RS-DDH gives SrThCl6 in R-3 a calculated smallest direct gap of 8.252 eV. HSE06 hybrid DFT predicts that hexagonal ZrNiAl in P63/mmc (remark: doubtful: it includes the strain energy of another functional's geometry) has an energy of formation of -0.60 eV/atom. HSE06+BSE predicts that orthorhombic HfSnO4 in Cmmm (biaxially strained by -1.5% in the (100) plane) has a refractive index at 589 nm with excitons of 2.066. HSE06 hybrid DFT gives CrFe4Pd in F-43m (remark: without LO-TO splitting) a top optical phonon of 363 cm-1. HSEsol+SOC gives trigonal Cr2MoVN4 in P3m1 ((0001)-plane biaxial strain: +2.4%, cell clamped out of plane) a calculated band gap of 0.00 eV. DFT (PBEsol) predicts that CaAl3Zn in I4mm (remark: without LO-TO splitting) has a top optical phonon of 358 cm-1. HSE06 hybrid DFT gives orthorhombic Sr2CaMgO4 in Cmmm a calculated band gap of 4.70 eV. r2SCAN+D3(BJ) gives monoclinic Hg6Se5S in C2 a density of 8.666 g/cm³, a mean distance to the nearest neighbour of 2.483 Å, a lattice constant a of 20.84 Å, a lattice constant b of 4.310 Å, a lattice constant c of 7.425 Å and a β of the conventional cell of 110.5 °. DFT (PBEsol) gives hexagonal TlAgS in P-6m2 (remark: without LO-TO splitting) a top optical phonon of 228 cm-1. DFT-LDA predicts that rhombohedral RbAsTe2 in R3m has an energy of formation of -0.41 eV/atom. DFT (PBEsol) predicts that tetragonal ZrSi3C4 in P-4m2 (remark: doubtful) has a mean electronic relative permittivity of 10.71 and a long-wavelength refractive index (mean over directions) of 3.272. HSE06+D3(BJ) gives Cd6TeS5 in Cm a calculated smallest direct gap of 1.518 eV, a hole mass (harmonic mean over directions) of 0.435 m_e, a shear modulus (Hill average) of 11.75 GPa, a Young's modulus (Hill average) of 31.52 GPa and a Poisson's ratio (Hill average) of 0.341. r2SCAN+D3(BJ)-ATM gives ZnS in P3m1 (+2% biaxial strain in the (10-10) plane) an energy relative to the unstrained cell of 6.768 meV/atom and a mean in-plane stress, positive in tension of 2.759 GPa. HSE06 hybrid DFT gives monoclinic Cd2Sb2O7 in C2/m (remark: without LO-TO splitting) a top optical phonon of 868 cm-1. r2SCAN meta-GGA predicts that BeO in Pm-3n (at 10 GPa) (remark: without LO-TO splitting) has a top optical phonon of 1090 cm-1. Measurements on BeO (bromellite, P63mc) at ambient pressure find a highest zone-centre phonon of 1097 cm⁻¹ (Raman). r2SCAN+D3(BJ) gives tetragonal Sr5Ga in P4/mmm a density of states within about 0.2 eV of the Fermi level of 1.026 states/eV per atom. DFT (PBEsol) predicts that PtS in P42/m (+0.75% biaxial strain in the (001) plane) has a volume of 16.9 Å³/atom. When unstrained PtS (P42/mmc) is measured, the volume is 18.36 Å³/atom (diffraction). DFT-LDA predicts that PdPbS4 in C2/m has a density of states within about 0.2 eV of the Fermi level of 0.126 states/eV per atom, a shear modulus (Hill average) of 24.07 GPa, a Young's modulus (Hill average) of 64.50 GPa and a Poisson's ratio (Hill average) of 0.340. HSE06 hybrid DFT predicts that rhombohedral MgCd4Te5 in R3m (uniaxial strain ε = +1.5% along [1-100]) has a volume of 35.2 Å³/atom. r2SCAN+rVV10 gives cubic BaSrCaFeO6 in F-43m (remark: doubtful: it includes the strain energy of another functional's geometry) an energy of formation of -2.46 eV/atom. r2SCAN+D4 gives MgSiO3 post-perovskite in Cmcm (+1% uniaxial strain along [010]) a calculated band gap of 6.02 eV. In the lab, unstrained MgSiO3 (enstatite, Pbca) shows a band gap of 8.8 eV (300 K, normal-incidence specular reflectance). r2SCAN meta-GGA gives tetragonal TiCrN in P4/nmm a density of 6.132 g/cm³, a mean distance to the nearest neighbour of 2.014 Å, a lattice constant a of 2.947 Å, a lattice constant c of 7.102 Å and a mean distance from the Cr site to its first shell of neighbours of 1.977 Å. DFT (PBEsol) predicts that tetragonal MgZr2Ge in P4/mmm (remark: without LO-TO splitting) has a top optical phonon of 317 cm-1. r2SCAN meta-GGA predicts that Zr3AlC2 MAX phase has a resistivity from phonons at 300 K (in the basal plane) of 23.69 μΩ cm, a resistivity from phonons at 300 K (along c) of 129.5 μΩ cm, an electron-phonon coupling constant λ of 0.398 and an electrons' mean free path at 300 K of 8.185 nm.